Calculated properties

r2SCAN+rVV10 shifted to the HSE06 gap run on triclinic C20H30Cl2O2P2Pt (P-1, no. 2) finished: refractive index extrapolated to infinite wavelength = 1.78, optical permittivity ε_opt = 3.16, optical constant n at 589 nm = 1.82, zero-frequency electronic birefringence Δn(0) = 0.177, birefringence value (Δn) at λ = 589 nm = 0.202, Abbe no. = 28
r2SCAN+rVV10 shifted to the HSE06 gap run on rhombohedral SrTeCl6 (R-3, no. 148) finished: refractive index extrapolated to infinite wavelength = 2.06, optical permittivity ε_opt = 4.26, optical constant n at 589 nm = 2.18, zero-frequency electronic birefringence Δn(0) = 0.016, birefringence value (Δn) at λ = 589 nm = 0.018, Abbe no. = 12
r2SCAN+U+rVV10 shifted to the HSE06 gap run on Na2MnSnI6 (R3) finished: refractive index extrapolated to infinite wavelength = 2.24, optical permittivity ε_opt = 5.01, optical constant n at 589 nm = 2.41, zero-frequency electronic birefringence Δn(0) = 0.015, birefringence value (Δn) at λ = 589 nm = 0.024, Abbe no. = 8.3
r2SCAN shifted to the HSE06 gap run on triclinic ordered Hf0.875Zr0.125O2 (P1, no. 1) finished: refractive index extrapolated to infinite wavelength = 2.10, optical permittivity ε_opt = 4.41, optical constant n at 589 nm = 2.13, zero-frequency electronic birefringence Δn(0) = 0.050, birefringence value (Δn) at λ = 589 nm = 0.054, Abbe no. = 48
r2SCAN shifted to the HSE06 gap run on La2Mg3SiP6 (Pnma) finished: refractive index extrapolated to infinite wavelength = 3.40, optical permittivity ε_opt = 11.6, optical constant n at 589 nm = 3.65, zero-frequency electronic birefringence Δn(0) = 0.083, birefringence value (Δn) at λ = 589 nm = 0.332, E_onset (direct absorption, α = 1/μm) = 0.68 eV
r2SCAN shifted to the HSE06 gap run on orthorhombic Nd2SiO4Se (Pbcm, no. 57) finished: refractive index extrapolated to infinite wavelength = 2.18, optical permittivity ε_opt = 4.75, optical constant n at 589 nm = 2.26, zero-frequency electronic birefringence Δn(0) = 0.040, birefringence value (Δn) at λ = 589 nm = 0.028, Abbe no. = 19
r2SCAN+rVV10 shifted to the HSE06 gap run on orthorhombic Ga5As3Se3 (Pmm2, no. 25) finished: refractive index extrapolated to infinite wavelength = 2.91, optical permittivity ε_opt = 8.48, optical constant n at 589 nm = 3.31, zero-frequency electronic birefringence Δn(0) = 0.027, birefringence value (Δn) at λ = 589 nm = 0.086, E_onset (direct absorption, α = 1/μm) = 1.99 eV
r2SCAN shifted to the HSE06 gap run on orthorhombic FeBeSi (Fdd2, no. 43) finished: refractive index extrapolated to infinite wavelength = 4.50, optical permittivity ε_opt = 20.3, optical constant n at 589 nm = 4.66, zero-frequency electronic birefringence Δn(0) = 0.650, birefringence value (Δn) at λ = 589 nm = 0.642, E_onset (direct absorption, α = 1/μm) = 1.64 eV
r2SCAN+U shifted to the HSE06 gap run on triclinic Sr2CrPuO6 (P-1, no. 2) finished: refractive index extrapolated to infinite wavelength = 2.23, optical permittivity ε_opt = 4.99, optical constant n at 589 nm = 2.39, zero-frequency electronic birefringence Δn(0) = 0.160, birefringence value (Δn) at λ = 589 nm = 0.290, E_onset (direct absorption, α = 1/μm) = 2.65 eV
r2SCAN+rVV10 shifted to the HSE06 gap run on orthorhombic OsBr2Cl2 (Cmmm, no. 65) finished: refractive index extrapolated to infinite wavelength = 2.42, optical permittivity ε_opt = 5.85, optical constant n at 589 nm = 2.79, zero-frequency electronic birefringence Δn(0) = 0.238, birefringence value (Δn) at λ = 589 nm = 0.361, E_onset (direct absorption, α = 1/μm) = 2.01 eV
r2SCAN+U shifted to the HSE06 gap run on orthorhombic Ba4Mn3O10 (Cmce, no. 64) finished: refractive index extrapolated to infinite wavelength = 2.18, optical permittivity ε_opt = 4.75, optical constant n at 589 nm = 2.27, zero-frequency electronic birefringence Δn(0) = 0.071, birefringence value (Δn) at λ = 589 nm = 0.077, Abbe no. = 18
r2SCAN+rVV10 shifted to the HSE06 gap run on hexagonal WSe2 (P-6m2, no. 187) finished: refractive index extrapolated to infinite wavelength = 3.26, optical permittivity ε_opt = 10.6, optical constant n at 589 nm = 4.12, zero-frequency electronic birefringence Δn(0) = 0.725, birefringence value (Δn) at λ = 589 nm = 1.670, E_onset (direct absorption, α = 1/μm) = 2.01 eV; vs measured: WSe2 (P63/mmc): refractive index 4.5; WSe2 (layered, uniaxial, P63/mmc): size of the birefringence 1.34 (at 1550 nm, optically negative, spectroscopic ellipsometry)
r2SCAN+rVV10 shifted to the HSE06 gap run on rhombohedral Rb3Ac3PaSe8 (R-3m, no. 166) finished: refractive index extrapolated to infinite wavelength = 2.07, optical permittivity ε_opt = 4.28, optical constant n at 589 nm = 2.15, zero-frequency electronic birefringence Δn(0) = 0.123, birefringence value (Δn) at λ = 589 nm = 0.147, E_onset (direct absorption, α = 1/μm) = 4.14 eV
r2SCAN shifted to the HSE06 gap run on Sr2YPaN4 (P2/m) finished: refractive index extrapolated to infinite wavelength = 2.53, optical permittivity ε_opt = 6.40, optical constant n at 589 nm = 2.86, zero-frequency electronic birefringence Δn(0) = 0.126, birefringence value (Δn) at λ = 589 nm = 0.232, E_onset (direct absorption, α = 1/μm) = 2.07 eV
r2SCAN+U shifted to the HSE06 gap run on Al3CrO6 (Pc) finished: refractive index extrapolated to infinite wavelength = 1.84, optical permittivity ε_opt = 3.37, optical constant n at 589 nm = 1.86, zero-frequency electronic birefringence Δn(0) = 0.020, birefringence value (Δn) at λ = 589 nm = 0.024, Abbe no. = 54
r2SCAN+rVV10 shifted to the HSE06 gap run on C13H18N2O6 (P-1) finished: refractive index extrapolated to infinite wavelength = 1.71, optical permittivity ε_opt = 2.94, optical constant n at 589 nm = 1.76, zero-frequency electronic birefringence Δn(0) = 0.309, birefringence value (Δn) at λ = 589 nm = 0.368, Abbe no. = 21
r2SCAN shifted to the HSE06 gap+SOC run on LiYI4 (C2/m) finished: refractive index extrapolated to infinite wavelength = 2.07, optical permittivity ε_opt = 4.28, optical constant n at 589 nm = 2.16, zero-frequency electronic birefringence Δn(0) = 0.073, birefringence value (Δn) at λ = 589 nm = 0.094, Abbe no. = 16
r2SCAN shifted to the HSE06 gap run on monoclinic KNd2NbO6 (C2/m, no. 12) finished: refractive index extrapolated to infinite wavelength = 1.96, optical permittivity ε_opt = 3.85, optical constant n at 589 nm = 2.00, zero-frequency electronic birefringence Δn(0) = 0.019, birefringence value (Δn) at λ = 589 nm = 0.022, Abbe no. = 38
r2SCAN shifted to the HSE06 gap run on tetragonal CaBePF (P4/nmm, no. 129) finished: refractive index extrapolated to infinite wavelength = 2.49, optical permittivity ε_opt = 6.21, optical constant n at 589 nm = 2.67, zero-frequency electronic birefringence Δn(0) = 0.230, birefringence value (Δn) at λ = 589 nm = 0.320, E_onset (direct absorption, α = 1/μm) = 2.84 eV
r2SCAN shifted to the HSE06 gap run on rhombohedral Na2RuTeO6 (R3, no. 146) finished: refractive index extrapolated to infinite wavelength = 2.08, optical permittivity ε_opt = 4.31, optical constant n at 589 nm = 2.56, zero-frequency electronic birefringence Δn(0) = 0.290, birefringence value (Δn) at λ = 589 nm = 0.879, E_onset (direct absorption, α = 1/μm) = 2.20 eV
r2SCAN shifted to the HSE06 gap run on CsCuH2 (R-3m) finished: refractive index extrapolated to infinite wavelength = 2.16, optical permittivity ε_opt = 4.68, optical constant n at 589 nm = 2.47, zero-frequency electronic birefringence Δn(0) = 0.056, birefringence value (Δn) at λ = 589 nm = 0.115, E_onset (direct absorption, α = 1/μm) = 1.81 eV
r2SCAN+rVV10 shifted to the HSE06 gap run on Tl2ZnSnCl6 (P1) finished: refractive index extrapolated to infinite wavelength = 2.01, optical permittivity ε_opt = 4.04, optical constant n at 589 nm = 2.09, zero-frequency electronic birefringence Δn(0) = 0.071, birefringence value (Δn) at λ = 589 nm = 0.093, Abbe no. = 18
r2SCAN shifted to the HSE06 gap run on tetragonal CsCeF6 (P42/m, no. 84) finished: refractive index extrapolated to infinite wavelength = 1.54, optical permittivity ε_opt = 2.39, optical constant n at 589 nm = 1.59, zero-frequency electronic birefringence Δn(0) = 0.127, birefringence value (Δn) at λ = 589 nm = 0.120, E_onset (direct absorption, α = 1/μm) = 2.69 eV
r2SCAN+rVV10 shifted to the HSE06 gap run on CuI2Cl (P21/m) finished: refractive index extrapolated to infinite wavelength = 2.67, optical permittivity ε_opt = 7.15, optical constant n at 589 nm = 3.69, zero-frequency electronic birefringence Δn(0) = 0.982, birefringence value (Δn) at λ = 589 nm = 2.377, E_onset (direct absorption, α = 1/μm) = 1.83 eV
r2SCAN shifted to the HSE06 gap run on monoclinic Bi7Ta3O18 (C2/m, no. 12) finished: refractive index extrapolated to infinite wavelength = 2.32, optical permittivity ε_opt = 5.39, optical constant n at 589 nm = 2.41, zero-frequency electronic birefringence Δn(0) = 0.055, birefringence value (Δn) at λ = 589 nm = 0.058, Abbe no. = 21
r2SCAN+rVV10 shifted to the HSE06 gap run on orthorhombic InF (Pbcm, no. 57) finished: refractive index extrapolated to infinite wavelength = 2.81, optical permittivity ε_opt = 7.91, optical constant n at 589 nm = 3.68, zero-frequency electronic birefringence Δn(0) = 0.549, birefringence value (Δn) at λ = 589 nm = 1.557, E_onset (direct absorption, α = 1/μm) = 2.02 eV
r2SCAN+U shifted to the HSE06 gap run on monoclinic In3CrO6 (P21/c, no. 14) finished: refractive index extrapolated to infinite wavelength = 2.12, optical permittivity ε_opt = 4.47, optical constant n at 589 nm = 2.18, zero-frequency electronic birefringence Δn(0) = 0.040, birefringence value (Δn) at λ = 589 nm = 0.035, E_onset (direct absorption, α = 1/μm) = 3.60 eV
r2SCAN+rVV10 shifted to the HSE06 gap run on monoclinic SrSe3 (P21, no. 4) finished: refractive index extrapolated to infinite wavelength = 3.16, optical permittivity ε_opt = 9.97, optical constant n at 589 nm = 4.72, zero-frequency electronic birefringence Δn(0) = 0.913, birefringence value (Δn) at λ = 589 nm = 2.397, E_onset (direct absorption, α = 1/μm) = 1.90 eV
r2SCAN shifted to the HSE06 gap run on monoclinic LiTl2US4 (P2/m, no. 10) finished: refractive index extrapolated to infinite wavelength = 2.71, optical permittivity ε_opt = 7.35, optical constant n at 589 nm = 3.06, zero-frequency electronic birefringence Δn(0) = 0.346, birefringence value (Δn) at λ = 589 nm = 0.540, E_onset (direct absorption, α = 1/μm) = 2.14 eV
r2SCAN+rVV10 shifted to the HSE06 gap run on monoclinic C16H12CoN2O4 (Cc, no. 9) finished: refractive index extrapolated to infinite wavelength = 1.78, optical permittivity ε_opt = 3.18, optical constant n at 589 nm = 1.85, zero-frequency electronic birefringence Δn(0) = 0.317, birefringence value (Δn) at λ = 589 nm = 0.368, Abbe no. = 12
r2SCAN shifted to the HSE06 gap run on trigonal SmDyCF2 (P3m1, no. 156) finished: refractive index extrapolated to infinite wavelength = 2.54, optical permittivity ε_opt = 6.45, optical constant n at 589 nm = 3.16, zero-frequency electronic birefringence Δn(0) = 0.265, birefringence value (Δn) at λ = 589 nm = 0.666, E_onset (direct absorption, α = 1/μm) = 1.92 eV
r2SCAN shifted to the HSE06 gap run on rhombohedral BaRu(BO3)2 (R-3c, no. 167) finished: refractive index extrapolated to infinite wavelength = 2.13, optical permittivity ε_opt = 4.55, optical constant n at 589 nm = 4.20, zero-frequency electronic birefringence Δn(0) = 0.380, birefringence value (Δn) at λ = 589 nm = 3.041, E_onset (direct absorption, α = 1/μm) = 2.10 eV